First-principles data

crystal	space group	case	functional	volume [Å³ per atom]	measured
Sn3SiGe4	Cm	-	GGA-PBEsol	26.6	-
Al2Ga2InP5	Cm	-	PET-MAD-S 1.6+D3(BJ) (machine-learned potential)	21.0	-
Li3Ag3Sn2	Pmm2	-1% biaxial strain in the (001) plane	GGA-PBEsol	17.2	-
yttrium monoaluminate (YAlO3)	Imma	-	GGA-PBEsol	10.1	YAlO3 (P63/mmc): volume = 12.34 Å³/atom (diffraction)
W2MoGe3Si3	Cm	-	GGA-PBE	14.6	-
strontium hydride fluoride (SrHF)	F-43m	-	GGA-PBEsol	16.0	-
zinc(II) oxide (ZnO)	P4_2/mnm	-	GGA-PBE	12.9	ZnO (P63mc): volume = 11.90 Å³/atom (293 K, diffraction)
BaGeTi	P4/nmm	-1.6% biaxial strain parallel to (001)	r²SCAN	32.0	-
Mo2Se3Te	P3m1	-	MACE-MPA-0+D3(BJ) (machine-learned potential)	21.3	-
B2SiV5 T2 phase	-	ε_[001] = +2%, uniaxial	MACE-MPA-0 (machine-learned potential)	11.5	unstrained B2SiV5 (I4/mcm): volume = 11.38 Å³/atom (diffraction)
S3SeW2	P-6m2	ordered P-6m2 structure with 15% unlike-atom pairs	PBE+D3(BJ)	18.0	-
S6SnSr2Ti	P-3m1	-	GGA-PBEsol	22.3	-
PbCd2SeTe2	Cm	-	r²SCAN	35.5	-
InCuSnBi	P3m1	-	MACE-MPA-0 (machine-learned potential)	26.4	-
Ag2Nb3S6Te	Amm2	+1.5% biaxial strain parallel to (001)	GGA-PBEsol	19.3	-
C2NbSi2TiZr2	Pmm2	-	r²SCAN	15.4	-